CaCrO4 [I41/amd]
functional: r²SCAN
absolute value of the nuclear quadrupole coupling constant of chromium: 5.33 MHz
highest Cr NQR frequency: 2.66 MHz
V_zz at the O nucleus: 3.57 ×10²¹ V/m²
O-site field-gradient asymmetry parameter: 0.15
absolute value of the nuclear quadrupole coupling constant of oxygen: 2.21 MHz
highest O NQR frequency: 0.660 MHz
lab value: quadrupole coupling = 4.55 MHz (for Cr, for ⁵³Cr, at 295 K, by nuclear magnetic resonance)

Sc4Ge3 [I-43d]
functional: r²SCAN
absolute value of the nuclear quadrupole coupling constant of germanium: 27.0 MHz
highest Ge NQR frequency: 4.50 MHz

C19H15ClN2O [P-1]
functional: r2SCAN+rVV10
absolute value of the nuclear quadrupole coupling constant of chlorine: 67.6 MHz
highest Cl NQR frequency: 33.9 MHz

SrBiPuO6 [P-31c]
functional: r2SCAN+U
absolute value of the nuclear quadrupole coupling constant of bismuth: 32.2 MHz
highest Bi NQR frequency: 5.37 MHz
V_zz at the O nucleus: 4.55 ×10²¹ V/m²
O-site field-gradient asymmetry parameter: 0.82
absolute value of the nuclear quadrupole coupling constant of oxygen: 2.82 MHz
highest O NQR frequency: 0.768 MHz